DFT results

At the DFT-HSE06 level, trigonal UBi2O6 (P-3m1, no. 164) ((0001) biaxial strain, ε∥ = +3%, ε⊥ = 0) shows a calculated band gap of 2.9 eV.
At the DFT-PBEsol level, hexagonal Sc6CoSe2 (P-62m, no. 189) shows a density of states within about 0.2 eV of the Fermi level of 1.207 states/eV per atom.
At the DFT-HSE06 level, AgBC4N4 (P-43m) (+1.6% uniaxial strain along [001], other dimensions held) shows a mean electron effective mass of 2.34 m_e.
According to DFT-r2SCAN, double perovskite Ca3WO6 (ε_[100] = -1.2%, uniaxial) has a median energy of the optical transitions of 8.431 eV, an energy relative to the unstrained cell of 1.084 meV/atom and a uniaxial stress, positive in tension of -2.015 GPa.
According to MACE-MPA-0 (machine-learned potential), orthorhombic Ir3Ni5 (Cmmm, no. 65) has a shear modulus (Hill average) of 112.8 GPa, a Young's modulus (Hill average) of 296.4 GPa, a Poisson's ratio (Hill average) of 0.314, a longitudinal speed of sound in a polycrystal of 5.343 km/s, a transverse speed of sound in a polycrystal of 2.784 km/s and an elastic Debye temperature of 400.6 K.
According to HSE06+D3(BJ), triclinic C9H5F3MoO3 (P1, no. 1) (at p = 2 GPa) has a volume of 11 Å³/atom. As measured, C9H5F3MoO3 (P1) at ambient pressure has a volume of 12.06 Å³/atom (123 K, diffraction).
At the r²SCAN+D3(BJ) level, rhombohedral Sb8S9 (R-3m, no. 166) shows a formation energy of -0.3 eV/atom.
According to DFT-r2SCAN, Mn2FeCoN4 (I-4) has a calculated band gap of 0.0 eV.
At the PET-OMat-S+D3(BJ) (machine-learned potential) level, stannite Cu2CdGeSe4 shows a volume of 23 Å³/atom.
At the DFT-PBEsol level, rhombohedral Hf4Ir2Co (R-3m, no. 166) shows a volume of 18 Å³/atom.
According to r²SCAN+rVV10, tetragonal Co2CuAl3 (P4/mmm, no. 123) (-0.75% (100) biaxial strain) has a volume of 12 Å³/atom.
According to HSE06+D3(BJ), triclinic CH8N4O4S (P-1, no. 2) (at p = 2 GPa) has a mean electron effective mass of 3.96 m_e.